1. orthorhombic Mn2Fe2PdNi3 (Pmmm, no. 47), +1.5% axial strain in the [010] direction: MACE-MPA-0 (machine-learned potential) strain energy per atom 0.966 meV atom⁻¹, uniaxial stress σ (positive in tension) 1.687 GPa
2. monoclinic NbZr2TiO8 (C2/m, no. 12): DFT-PBEsol formation enthalpy -3.1 eV atom⁻¹
3. tetragonal ordered Si0.5Ge0.25Sn0.25 (P-4m2, no. 115), +2.4% (001) biaxial strain: GFN1-xTB (tight binding) lowest Γ-point phonon frequency excluding acoustic modes (imaginary reported as negative) 48.30 cm^-1
4. trigonal Ge2SbAlTe5 (P3m1, no. 156), ordered P3m1 structure with 30% unlike-atom pairs: PET-MAD-S 1.6 (machine-learned potential) (remark: doubtful: it includes the strain energy of another functional's geometry) formation enthalpy -0.2 eV atom⁻¹
5. monoclinic Sr5V2CrO10 (Cm, no. 8): PBE+U calculated E_CBM − E_VBM over the mesh k-points only (may exceed the true E_g, taken as 0 if below 0.1 eV) 0.83 eV
6. monoclinic YGa2N3 (Cm, no. 8), 5 GPa: HSE06@PBE calculated E_g^dir 2.629 eV
7. tetragonal TaNbO5 (I4mm, no. 107): HSE06@PBE calculated electronic band gap 3.2 eV
8. γ-germanium nitride (Fd-3m, no. 227): HSE06@PBE calculated E_g^dir 3.139 eV
9. trigonal CoVO2F4 (P31, no. 144): PBE+U formation enthalpy -2.3 eV atom⁻¹
10. L10 NiZn (P4/mmm), +0.5% uniaxial strain along [110]: DFT-PBE mean atomic volume 12 Å³/atom [expt.: unstrained NiZn (P4/mmm): volume 12.19 Å³/atom (diffraction)]
11. orthorhombic PbTiO3 (lead titanate) (Amm2, no. 38): DFT (r2SCAN) formation enthalpy -2.6 eV atom⁻¹ [expt.: PbTiO3 (distorted CaTiO3 type, P4mm): formation enthalpy -286.5 kcal/mol (298 K)]
12. trigonal Sc2InN3 (P-3m1, no. 164), +1% axial strain in the [0001] direction: hybrid DFT (HSE06) calculated electronic band gap 2.1 eV
13. trigonal GaAl2P3 (P3m1, no. 156): PET-MAD-S 1.6 (machine-learned potential) formation enthalpy -0.7 eV atom⁻¹
14. monoclinic HfZrTi2O8 (Cm, no. 8), [010], [100] shear strain component = +2.25%: DFT-PBEsol (remark: doubtful) orientationally averaged effective hole mass (harmonic average) 4.439 m0
15. trigonal ordered Sn0.25Si0.75 (P3m1, no. 156): DFT (LDA) B_0 78 GPa
16. orthorhombic LaNbO4 (lanthanum niobate) (Cmmm, no. 65): DFT (r2SCAN) formation enthalpy -3.2 eV atom⁻¹
17. Sn2BiTaO6 (Pmm2): rVV10 (remark: without LO-TO splitting) highest phonon wavenumber at q = 0 (without LO–TO splitting) 812 cm^-1
18. LiNbO3-type zinc metatitanate: SevenNet-0 (machine-learned potential) formation enthalpy -2.4 eV atom⁻¹ [expt.: ZnTiO3 (R-3): formation enthalpy -309.1 kcal/mol (298 K)]
19. orthorhombic Cu2AuAg (Pmm2, no. 25), -0.5% (001) biaxial strain: DFT-PBE calculated electronic band gap 0.0 eV
20. rhombohedral ordered In0.6Al0.4As (R3m, no. 160), +2% (0001) biaxial strain: DFT (r2SCAN) calculated E_g^dir 0.638 eV
21. monoclinic SnWSe4 (P2/m, no. 10): r2SCAN+rVV10 density of states within about 0.2 eV of the Fermi energy 0.332 states/eV per atom
22. tetragonal Bi2Pd (I4/mmm, no. 139), -3.6% axial strain in the [110] direction: PBE+D3(BJ) mean atomic volume 24 Å³/atom [expt.: unstrained Bi2Pd (I4/mmm): volume 24.46 Å³/atom (diffraction)]
23. monoclinic MnPS3 (manganese phosphorus trisulfide) (C2/m, no. 12), +2.4% (001) biaxial strain: TASK maximum local spin moment 4.448 μB [expt.: unstrained MnPS3 (monoclinic layered, antiferromagnetic, C2/m): ordered moment 4.43 μB (for Mn, neutron powder diffraction)]
24. trigonal SrMg2N2 (P-3m1, no. 164), -2.4% (0001) biaxial strain: DFT-PBE mean atomic volume 14 Å³/atom
25. rhombohedral CaLa2FeO6 (R-3, no. 148), -0.5% axial strain in the [0001] direction: DFT-PBEsol mean atomic volume 13 Å³/atom
26. monoclinic SrBiO3 (P21/c, no. 14), +3% (001) biaxial strain: PET-OMAD-S (machine-learned potential) strain energy per atom 18.71 meV atom⁻¹, average in-plane normal stress (+ tensile, − compressive) 6.326 GPa
27. SrBi2TiO6 (R32): DFT (r2SCAN) calculated electronic band gap 0.9 eV
28. YGaO3 (R-3c): HSE06@PBE calculated E_g^dir 5.274 eV
29. monoclinic ordered Si0.5Ge0.5 (Cm, no. 8): PET-MAD-S 1.6 (machine-learned potential) formation enthalpy 0.0 eV atom⁻¹
30. trigonal AgGaOS (P3m1, no. 156): DFT-PBE density of states within about 0.2 eV of the Fermi energy 0.389 states/eV per atom
31. hexagonal ordered ZnTe0.5Se0.5 (P-6m2, no. 187): DFT-PBEsol D_calc 4.866 g cm⁻³, average nearest-neighbor distance ⟨d_NN⟩ 2.470 Å, lattice constant a 4.193 Å, c lattice constant 22.68 Å, mean first-shell distance ⟨R⟩ for the Zn site 2.552 Å
32. D022 titanium trialuminide: DFT-PBEsol lattice constant a 3.817 Å, c lattice constant 8.546 Å, D_calc 3.436 g cm⁻³, average nearest-neighbor distance ⟨d_NN⟩ 2.699 Å, shortest distance between aluminum and a neighbouring atom 2.699 Å [expt.: a = 3.854, c = 8.584 Å (DO22, powder diffraction), density 3.35 g/cm³]